Computed values

At the r²SCAN+rVV10 level, NiBO<sub>3</sub> (Pmma, orthorhombic) shows a mass density of 4.76 g/cm³, a decomposition energy (negative if stable) of 121 meV/atom and a cohesive energy of 5.68 eV per atom.
At the r²SCAN+U level, Mn<sub>2</sub>As<sub>2</sub>O<sub>5</sub> (C2, monoclinic) shows a maximum atomic magnetic moment μ<sub>max</sub> of 4.04 μ_B, a magnetization of 0.00 T and an energy by which FM order is favored over the best competing order of -52 meV per magnetic atom.
According to HSEsol, Cs<sub>2</sub>PdBr<sub>6</sub> (P-3m1, trigonal) has a computed band gap E<sub>g</sub> of 1.88 eV. As measured, Cs2PdBr6 (Fm-3m) has a band gap of 1.6 eV.
At the GGA-PBE level, BeCrBO<sub>4</sub> (C2/m, monoclinic) shows an atomic volume of 8.0 Å³ per atom.
At the r²SCAN level, Cs<sub>3</sub>Hg<sub>4</sub>F<sub>12</sub> (P4/mmm, tetragonal) shows a mass density of 6.44 g/cm³, a cohesive energy of 2.76 eV per atom and a D(E<sub>F</sub>) of 0.25 per eV per atom.
According to r²SCAN, NbCl<sub>5</sub> (P-1, triclinic) has a formation energy from the elements of -1.52 eV per atom. As measured, NbCl5 (C2/m) has a formation enthalpy of -797.7 kJ/mol, or -1.378 eV per atom (at 298 K).
According to r²SCAN, Rb<sub>2</sub>TlGaTe<sub>4</sub> (I-42m, tetragonal) has a formation energy from the elements of -0.76 eV per atom.
According to r²SCAN+rVV10, K3P (P63/mmc) has a formation energy from the elements of -0.36 eV per atom.
According to r²SCAN, KNi<sub>4</sub>Se<sub>4</sub> (Cmmm, orthorhombic) has an atomic volume of 22.3 Å³ per atom.
According to r²SCAN, TiMnCo<sub>3</sub>SnSb (R3m, rhombohedral) has a net magnetic moment μ of 0.72 Bohr magnetons per atom.
According to r²SCAN+U, NiMnAl<sub>2</sub>O<sub>6</sub> (R-3, rhombohedral) (remark: the magnetic order is undecided) has a maximum atomic magnetic moment μ<sub>max</sub> of 2.61 μ_B, a magnetization of 0.00 T and an energy by which FM order is favored over the best competing order of -16 meV per magnetic atom.
According to HSE, Sb<sub>4</sub>Si<sub>3</sub>S<sub>12</sub> (P23, cubic) has a computed min. direct gap of 1.51 eV.
At the r²SCAN level, BaEuSi<sub>4</sub> (P-3m1, trigonal) shows a modulus of rigidity (G) of 43 GPa and an E-modulus of 103 GPa.
According to PET-OMat, by classical dynamics at 300 K, cesium ruthenium oxide (CsRuO3) (P-6m2, no. 187) (temperature: 800) has a linear CTE at 300 K (MD, universal potential) of 38.6 ppm/K.
According to r²SCAN+rVV10, Y(NH<sub>2</sub>)Te (Pnma, orthorhombic) has a formation energy from the elements of -1.04 eV per atom.
At the GGA-PBE level, Sr<sub>2</sub>CaRuO<sub>6</sub> (Fm-3m, cubic) shows a mass density of 4.86 g/cm³, a cohesive energy of 5.20 eV per atom and a D(E<sub>F</sub>) of 0.54 per eV per atom.
According to r²SCAN, LiNb<sub>3</sub>O<sub>2</sub>N<sub>2</sub> (P6<sub>3</sub>/mmc, hexagonal) has a modulus of rigidity (G) of 135 GPa and an E-modulus of 337 GPa.
According to r²SCAN+rVV10, KNi<sub>4</sub>Se<sub>2</sub> (Cmmm, orthorhombic) (remark: the magnetic order is undecided) has a net magnetic moment μ of 0.39 Bohr magnetons per atom.
According to r²SCAN, FeBe<sub>5</sub> (F-43m, cubic) has a mass density of 3.33 g/cm³ and a D(E<sub>F</sub>) of 0.55 per eV per atom. Experiment gives FeBe5 (phase not stated) a density of 3.289 g/cm³ (X-ray density).
According to r²SCAN+rVV10, K35PtF39 (P4/m) has a formation energy from the elements of -2.87 eV per atom.
At the r²SCAN level, LiPtSn4 (I4/mcm) shows a formation energy from the elements of -0.28 eV per atom.
At the HSEsol level, BaCu<sub>2</sub>As<sub>2</sub> (I4/mmm, tetragonal) shows an atomic volume of 19.4 Å³ per atom.
According to r²SCAN+rVV10, ScVCO<sub>2</sub> (P2<sub>1</sub>/m, monoclinic) has a mass density of 4.42 g/cm³ and a cohesive energy of 6.54 eV per atom.
According to r²SCAN+rVV10, MnZn<sub>2</sub>As<sub>2</sub> (P-3m1, trigonal) has a computed band gap E<sub>g</sub> of 0.00 eV.
According to r²SCAN+rVV10, CsCaFeTe<sub>3</sub> (Cmcm, orthorhombic) has a formation energy from the elements of -1.03 eV per atom.
According to r²SCAN, K<sub>2</sub>TiSe<sub>3</sub> (Cmc2<sub>1</sub>, orthorhombic) has a net magnetic moment μ of 0.00 Bohr magnetons per atom.
According to r²SCAN, LiMn8Ge3 (Imm2) has a D(E<sub>F</sub>) of 0.41 per eV per atom.
According to r²SCAN, CsC<sub>8</sub>P (C2/m, monoclinic) has a net magnetic moment μ of 0.00 Bohr magnetons per atom.
At the r²SCAN+U level, Li3NiFe3O8 (R-3m) shows an atomic volume of 9.5 Å³ per atom.
According to r²SCAN+rVV10, TeSO<sub>5</sub> (P2<sub>1</sub>, monoclinic) has a net magnetic moment μ of 0.00 Bohr magnetons per atom.
At the r²SCAN+U+rVV10 level, Rb3Mn2F9 (R-3m) shows an atomic volume of 14.8 Å³ per atom.
At the r²SCAN+U level, Ba6Cr5Ge5O24 (I41/a) shows an atomic volume of 13.5 Å³ per atom.